compound	space group	case	functional	theoretical band gap [eV]	experimental value
Hf4S6TeSe	Pm	-	PBE+D3(BJ)	0.0	-
WMoSe2Te2	P-6m2, hexagonal	+0.75% (0001) biaxial strain	r²SCAN+D3(BJ)	0.3	-
Mg2SnZrS2O4	I4/m	-	HSE06@PBE	3.4	-
zinc-blende CdSe	F-43m, cubic	-	GW (G0W0@PBE)	1.1	band gap 1.7 eV (sphalerite, 300 K, direct)
BaSr2Sn3O6	C2	-	HSE03	0.5	-
Hf3SnS8	P-4m2, tetragonal	-	DFT-HSE06	0.2	-
Li2TaNbO6	R3	R3 order with 25% unlike pairs	DFT-PBE	4.1	-
K2CuSb	Cmcm, orthorhombic	+2% (001) biaxial strain, out-of-plane dimension fixed	TASK	1.9	-
2H-WSSe	-	-	optB88-vdW	1.0	WSSe (P3m1): optical gap 1.9 eV (film, 1 layer, 0 K, photoluminescence)
W4MoN5	P-6m2, hexagonal	+1% axial strain in the [0001] direction	WC	0.0	-
AlCu	P4/nmm, tetragonal	-	DFT (LDA)	0.0	AlCu (C2/m): band gap 0 eV (metallic, no gap)
cubic CdIn2S4	-	-	DFT-HSE06	2.4	band gap 2.3 eV (spinel)
SnWO5	Pm	+3.6% uniaxial strain along [001], other dimensions held	HSE06@PBE	2.2	-
Cu2FeSiTe4	Fmm2	+1.6% biaxial strain in the (001) plane	mBJ	0.2	-
LiFePO4	Fdd2, orthorhombic	treated as non-magnetic	DFT-PBE	0.0	-
CdHgZn2S4	P3m1, trigonal	-2% (0001) biaxial strain	HSE06@PBE	1.6	-
wurtzite AlP	-	-	r²SCAN+D3(BJ)	2.3	AlP (F-43m): band gap 2.45 eV (300 K, indirect)
In2AlN3	P-3m1, trigonal	-	HSE06+D3(BJ)	2.3	-
NaPt3C	P6/mmm, hexagonal	in the NaPt3B lattice	WC	0.0	-
Ag2Cu2Al	R3m, rhombohedral	-0.8% (0001) biaxial strain	DFT-r2SCAN	0.0	-
GdNi5	P6/mmm, hexagonal	-3% axial strain in the [11-20] direction	DFT-PBEsol	0.0	-
K2Te	Fm-3m	-	DFT-HSE06	3.2	-
Bi3ScO6	P3m1	-	HSEsol	2.3	-
Sn3GeO8	Pmmm, orthorhombic	shear strain of +1.5% between the [001] and [010] directions	DFT-PBE	0.5	-